Compound, Symmetry, Case, Method, Calculated bandgap energy [eV], experiment
W3TiS6Se2, P3m1, -, PBE+D3(BJ), 0.00, -
trigonal GeBi4Te7, "P-3m1, No. 164", -, DFT (LDA), 0.34, "band gap 0.21 eV (powder, temperature dependence of resistivity in the intrinsic region)"
TiSe2, -, "isolated sheet, on the lattice of SnSe2", hybrid DFT (HSE06), 1.00, -
rhombohedral MgPbSeTe, "R3m, No. 160", -, PW91, 0.57, -
In4O4SeS, P-6m2, -, DFT-PBEsol, 0.00, -
hexagonal FeI3, "P6_3/mcm, No. 193", -, DFT (LDA), 0.00, -
alpha-Si3N4, "P31c, No. 159", "-3% biaxial strain in the (0001) plane, other dimensions held", mBJ, 6.47, "unstrained Si3N4 (P31c): optical gap 5.6 eV (powder, diffuse reflectance edge)"
monoclinic NbFeSe4, "Cm, No. 8", +1% biaxial strain in the (100) plane, DFT (r2SCAN), 0.00, -
tetragonal ZnLi, "P4_2/mmc, No. 131", -, DFT-PBEsol, 0.00, -
CsH2PO4, P21/m, "-4.5% uniaxial strain along [001], other dimensions held", hybrid DFT (HSE06), 7.31, -
hexagonal ordered In0.5Ga0.5S, "P-6m2, No. 187", -, PBE+D3(BJ), 1.01, -
monoclinic TaGaTe4, "P2/m, No. 10", on the lattice of GaVTe4, DFT (LDA), 0.00, -